How well do first-principles methods describe Cu2CdSnSe4 (I-42m)?

Volume: calculated: DFT-LDA 23.21 Å³/atom | measured: 24.26 Å³/atom (diffraction)
Density: calculated: DFT-LDA 6.03 g/cm³ | measured: 5.75 g/cm³ (tetragonal, experimental density); 5.78 g/cm³ (tetragonal, calculated from lattice parameters, X-ray); 5.77 g/cm³ (tetragonal)
Band gap: calculated: DFT-LDA 0.00 eV | measured: 0.96 eV (tetragonal); 0.98 eV; 0.89 eV; 0.94 eV (stannite, 300 K, direct, average or recommended value)